Simulation summary

In7P5As2 (R3m) (+2.4% uniaxial strain along [0001], other dimensions held) was studied in GFN1-xTB (tight binding), where its strain energy equals 4.881 meV/atom and its σ_uniaxial (tensile > 0) equals 2.394 GPa. Within DFT (LDA), IrPt2NiAl4 (Pmm2) is found to have a mean density of states in a window of roughly ±0.2 eV centred on E_F of 0.354 states/eV per atom. PdPTe (Cm) (uniaxial strain ε = -2% along [100]) was studied in MACE-MPA-0 (machine-learned potential) (remark: doubtful: it relaxed to a cell whose proportions differ from the given one's by over 8%), where its strain energy equals 0.981 meV/atom and its σ_uniaxial (tensile > 0) equals -0.782 GPa. BiSbSe3 (R3m) (R3m order with 50% unlike pairs) was studied in PBE+D3(BJ), where its energy difference ΔE with respect to the R3m arrangement having 33% dissimilar-atom pairs equals -3.000 meV/atom. When CdS (hawleyite, F-43m) at ambient pressure is measured, the refractive index is 2.5 (at 589 nm). When CdS (zincblende, F-43m) at ambient pressure is measured, the electronic permittivity is 5.27. Within DFT-PBE, zinc-blende CdS (under 4 GPa) (remark: doubtful) is found to have an average high-frequency dielectric constant of 6.123 and an isotropically averaged refractive index n(λ → ∞) of 2.475. AlInSc2O6 (R3) (under 6 GPa) was studied in DFT-PBEsol, where its static dielectric constant κ equals 15.0. Within DFT-PBEsol, In2SbAs (P-4m2) (P-4m2-type order, 22% pairs of dissimilar atoms) (remark: doubtful: it includes the strain energy of another functional's geometry) is found to have a heat of formation of -0.11 eV per atom. SiGeO4 (Pnc2) was studied in DFT-PBE, where its static dielectric constant κ equals 13.7. Within DFT (r2SCAN), Pd6Ge2Si (P-6) (-3.6% biaxial strain in the (0001) plane) is found to have an atomic volume of 14.6 Å³ per atom. Experiment gives In2Si2O7 (C2/m) a = 6.626, b = 8.604, c = 4.707 Å (single crystal, 300 K, single-crystal X-ray diffraction, on the paper's own axes) and a density of 5112 kg/m³, or 5.112 g/cm³. Within DFT-PBE, thortveitite-type In2Si2O7 is found to have a unit-cell parameter a of 6.720 Å, a unit-cell parameter b of 8.746 Å, a lattice parameter c of 4.763 Å, a D_calc of 4.843 g cm⁻³, an average distance from each atom to its closest neighbor of 1.732 Å and a ∠(a, c) of the conventional cell of 103.0 deg. CoCu2Al3 (Fmm2) was studied in DFT-PBE, where its computed band gap equals 0.00 eV. InGa2B3As2P4 (P1) was studied in PET-MAD-S 1.6 (machine-learned potential) (remark: without LO-TO splitting), where its highest optical phonon frequency at Γ equals 691 1/cm.